Computed values

Task: estimate the r2SCAN result for Ni2NbAl (Fm-3m).
Answer: formation energy from the elements -0.45 eV atom⁻¹

Q: What does PBE0 give for potassium blue bronze (K3Mo10O30)?
A: The formation energy from the elements is -1.97 eV atom⁻¹.

Task: estimate the PBE+U result for o-FeLuO3.
Answer: formation energy from the elements -2.73 eV atom⁻¹

Task: estimate the revTPSS result for lanthanum oxytelluride (I4/mmm).
Answer: formation energy from the elements -3.07 eV atom⁻¹

Q: What does PBEsol give for Ag11KO16V4 (Pbca)?
A: The formation energy from the elements is -1.20 eV atom⁻¹.

Q: What does MACE-MPA-0 (a learned potential that was trained on PBE), at its own relaxed structure and not DFT's give for A15 IrV3?
A: The formation energy from the elements is -0.49 eV atom⁻¹.

When Ta3N5 (Cmcm) is measured, the formation enthalpy is -849.8 kJ/mol, or -1.101 eV/atom (powder, high-temperature oxide melt drop solution calorimetry).
Task: estimate the LDA result for Ta3N5 (Cmcm).
Answer: formation energy from the elements -1.35 eV atom⁻¹

When GaRu (Pm-3m) is measured, the formation enthalpy is -70.8 kJ/mol (give or take 0.024, by direct synthesis calorimetry).
Task: estimate the LAK result for CsCl-type GaRu.
Answer: formation energy from the elements -0.34 eV atom⁻¹

Q: What does revPBE give for Ba2O11Te2V2 (P2_1/m)?
A: The formation energy from the elements is -2.06 eV atom⁻¹.

In the lab, NaFeO2 (Pna21) shows a formation enthalpy of -698.3 kJ/mol, or -1.809 eV/atom (orthorhombic, 298 K).
Q: What does rVV10 give for NaFeO2 (Pna21)?
A: The formation energy from the elements is -1.66 eV atom⁻¹.

When TiB (Pnma) is measured, the formation enthalpy is -160.25 kJ/mol (298 K).
Q: What does PBEsol give for titanium monoboride (Pnma)?
A: The formation energy from the elements is -0.88 eV atom⁻¹.

Q: What does BLYP give for NaO3Os (Pnma)?
A: The formation energy from the elements is -1.39 eV atom⁻¹.

Q: What does BLYP give for α-VIr (Cmmm)?
A: The formation energy from the elements is -0.56 eV atom⁻¹.

Measurements on Si2Th3 (P4/mbm) find a formation enthalpy of -279.6 kJ/mol (298 K).
Q: What does HSE06 give for Si2Th3 (P4/mbm)?
A: The formation energy from the elements is -0.77 eV atom⁻¹.

Task: estimate the RPA result for AuEr (Pm-3m) (at the r2SCAN geometry).
Answer: formation energy from the elements -0.88 eV atom⁻¹

Q: What does vdW-DF2 give for NiPS3 (C2/m)?
A: The formation energy from the elements is -0.27 eV atom⁻¹.

In experiments on Mg3(PO4)2 (P21/c), the formation enthalpy is -3780.7 kJ/mol (farringtonite, 298 K).
Task: estimate the rev-vdW-DF2 result for farringtonite magnesium orthophosphate.
Answer: formation energy from the elements -2.75 eV atom⁻¹

Task: estimate the BLYP result for CeRu2Si2 (I4/mmm).
Answer: formation energy from the elements -0.78 eV atom⁻¹

Experiment gives LiI (Fm-3m) a formation enthalpy of -270.41 kJ/mol (298.15 K).
Task: estimate the PBE+D3 result for lithium iodide (Fm-3m).
Answer: formation energy from the elements -1.25 eV atom⁻¹

Q: What does r2SCAN+rVV10 give for perovskite calcium metastannate?
A: The formation energy from the elements is -2.58 eV atom⁻¹.

Q: What does B3LYP give for inverse Heusler CoFe2Ga?
A: The formation energy from the elements is -0.03 eV atom⁻¹.

Experimentally, OsSi (P213) has a formation enthalpy of -65.2 kJ/mol (298 K).
Q: What does r2SCANh give for FeSi-type OsSi (P213)?
A: The formation energy from the elements is -0.47 eV atom⁻¹.

Q: What does LDA give for As2Cd4I3 (Pa-3)?
A: The formation energy from the elements is -0.30 eV atom⁻¹.

Experimentally, NbNi3 (Pmmn) has a formation enthalpy of -127.2 kJ/mol (powder, calorimetry).
Q: What does r2SCAN+D4 give for NbNi3 (Pmmn)?
A: The formation energy from the elements is -0.28 eV atom⁻¹.